DFT results

We ran r2SCAN meta-GGA on HfZrC (hafnium zirconium carbide) in No. 156 and found that its volume is 17.0 Å³/atom. When CuC2N3 in Cmcm is calculated with r2SCAN+rVV10, the volume is 12.7 Å³/atom. We ran r2SCAN meta-GGA on AlVN2 (aluminum vanadium nitride) in No. 194 and found that its volume is 8.3 Å³/atom. We ran rev-vdW-DF2 on tetradymite (Bi2Te2S) in R-3m and found that its volume is 31.8 Å³/atom. Measurements on Bi2Te2S (R-3m) find a volume of 32.29 Å³/atom (diffraction). We ran r2SCAN meta-GGA on Pt2Zn intermetallic in No. 51 and found that its volume is 14.6 Å³/atom. We ran r2SCAN meta-GGA on Ba2Al3O6 in I-43m and found that its volume is 19.9 Å³/atom. When Pa2N3F in No. 132 is calculated with SCAN, the volume is 13.5 Å³/atom. We ran r2SCAN meta-GGA on AuHf7O16 (gold hafnium oxide) in No. 1 and found that its volume is 11.2 Å³/atom. When RbLiSe in P4/nmm is calculated with r2SCAN+rVV10, the volume is 26.0 Å³/atom. We ran r2SCAN+rVV10 on V2S3 (vanadium sulfide) in No. 11 and found that its volume is 17.0 Å³/atom. When InGa3O6 in P-1 is calculated with HSE06 hybrid DFT, the volume is 11.4 Å³/atom. We ran r2SCAN+rVV10 on BaNiC2 (barium nickel carbide) in No. 123 and found that its volume is 20.9 Å³/atom. We ran r2SCAN+rVV10 on In2AlSb3 (indium aluminum antimonide) in No. 36 and found that its volume is 32.6 Å³/atom. We ran r2SCAN+rVV10 on RbKCuVSe4 in No. 13 and found that its volume is 26.9 Å³/atom. When TlFe(CO3)(SeO3) in R3 is calculated with r2SCAN+U+rVV10, the volume is 13.7 Å³/atom. When LuTh3C4 (lutetium thorium carbide) in No. 8 is calculated with r2SCAN meta-GGA, the volume is 19.5 Å³/atom.